Computed values

DFT-PBE gives GaAl3O6 [Pc] a formation energy of -2.67 eV/atom.
DFT (r2SCAN) gives Na2AcIn [Fm-3m] a formation energy of -0.09 eV/atom.
r²SCAN+U gives TiNbO3 [R3c] a formation energy of -2.75 eV/atom.
Experiment gives NaNpO2(CO3) (Pmn21) a formation enthalpy of -1886 kJ/mol (298.15 K, solution calorimetry in 1.00 M HCl). DFT (r2SCAN) predicts that NaNpO2(CO3) [Pmn21] has a formation energy of -2.46 eV/atom.
DFT (r2SCAN) gives GdMg4Tl3 [P4/mmm] a formation energy of -0.10 eV/atom.
r²SCAN+rVV10 predicts that Rb2GeSe3 [C2/m] has a formation energy of -1.03 eV/atom.
r²SCAN+rVV10 gives LaLuSe3 [Pnma] a formation energy of -2.22 eV/atom.
r²SCAN+rVV10 gives BaCr2As2 [I4/mmm] a formation energy of -0.75 eV/atom.
DFT (r2SCAN) predicts that CoNiSi [P63/mmc] has a formation energy of -0.34 eV/atom.
r²SCAN+rVV10 predicts that RbW2OF5 [F222] has a formation energy of -2.26 eV/atom.
r²SCAN+rVV10 gives RbSiF5 [P4/mmm] a formation energy of -3.41 eV/atom.
DFT (r2SCAN) gives orthorhombic bismuth manganite a formation energy of -1.66 eV/atom.
DFT (r2SCAN) gives RbTiO2 [I-42d] a formation energy of -2.50 eV/atom.
DFT-PBE predicts that Bi2Si2O7 [P-1] (no spin) has a formation energy of -2.07 eV/atom.
r²SCAN+U predicts that NiMn2PtO6 [Cmmm] has a formation energy of -1.44 eV/atom.
DFT (r2SCAN) predicts that Ti3Fe4Ge4 [Immm] has a formation energy of -0.33 eV/atom.
In the lab, Sc2S3 (Fddd) shows a formation enthalpy of -1171.5 kJ/mol (298 K). DFT (r2SCAN) predicts that scandium(III) sulfide (Sc2S3) [R3] (no spin) has a formation energy of -2.14 eV/atom.
r²SCAN+U predicts that Lu3CrO6 [R-3] has a formation energy of -3.56 eV/atom.
r²SCAN+rVV10 gives chlorine pentafluoride (ClF5) [Cmc21] a formation energy of -0.72 eV/atom.
r²SCAN+rVV10 gives SrSnF6 [R-3] a formation energy of -3.35 eV/atom.
DFT (r2SCAN) gives Cs5CoCl4F4 [Cmmm] a formation energy of -2.35 eV/atom.
DFT (r2SCAN) predicts that Eu2PtPCl [R3m] has a formation energy of -1.72 eV/atom.
DFT (r2SCAN) predicts that InGa3Te6 [Cm] has a formation energy of -0.40 eV/atom.
r²SCAN+U predicts that RbFe2F7 [Ima2] has a formation energy of -2.75 eV/atom.